Task: estimate the HSEsol result for CdMg4Se2Te3 [C2/m] (at 1.5 GPa).
Answer: calculated band gap 1.1 eV

Task: estimate the SevenNet-l3i5 (machine-learned potential) result for Fe5NiPt6 [Immm] (remark: not the ground state; without LO-TO splitting).
Answer: highest-frequency Γ mode without LO–TO splitting 253 cm-1

Q: What does r2SCAN+rVV10 give for C5Ge3Si6 [R3m, no. 160] (2 GPa)?
A: The volume change is -1.699 %.

Task: estimate the LDA result for Ge5S5SeSn [P3m1, no. 156] (6 GPa).
Answer: calculated band gap 0.0 eV

Q: What does LDA give for cubic CsPbBr3 [Pm-3m] (+0.5% uniaxial strain along [110])?
A: The cell volume per atom is 39 Å^3/atom.
In experiments on unstrained CsPbBr3 (Pm-3m), the volume is 40.45 Å³/atom (diffraction).

Q: What does vdW-DF give for H7Rb3Si [P4/mbm, no. 127] (remark: doubtful: it includes the strain energy of another functional's geometry)?
A: The formation energy from the elements is -0.3 eV atom⁻¹.

Q: What does r2SCAN give for Magnéli phase O29W10 (under +2.4% shear between [001] and [010]) (remark: doubtful: the result may have an error that comes from the set-up or the analysis)?
A: The longest O bond length in the first coordination shell is 2.231 angstrom.

Q: What does LDA give for SiTi3 [Cmcm, no. 63]?
A: The near-Fermi-level density of states (DOS, window half-width ≈ 0.2 eV) is 0.757 states/eV per atom.

Q: What does revTPSS give for rhombohedral CaO4U (remark: doubtful)?
A: The electron effective mass is 3.55 m_0.

Q: What does HSE06+D3 give for beta-GaS [P63/mmc, no. 194]?
A: The calculated smallest direct gap is 2.811 eV and the directional harmonic mean hole mass ⟨1/mh*⟩⁻¹ is 0.538 m_0.
In the lab, it shows a smallest direct gap of 3.05 eV.

Q: What does OFR2 give for Sc3CoPt2 [P4/mmm] (-0.75% biaxial strain in the (001) plane) (remark: doubtful)?
A: The net spin moment is 0.1 μB/atom.

Q: What does PBEsol give for Al2Fe3Ga [P4/mmm, no. 123]?
A: The largest local spin magnetic moment μ_spin is 0.720 μ_B, the orbital moment of the most magnetic element is 0.040 μ_B, the polycrystalline shear modulus in the Voigt-Reuss-Hill approximation is 103.8 GPa, the Young's modulus (Voigt–Reuss–Hill average) is 263.9 GPa, the elastic stiffness constant C11 is 272.4 GPa and the elastic stiffness constant C12 is 151.5 GPa.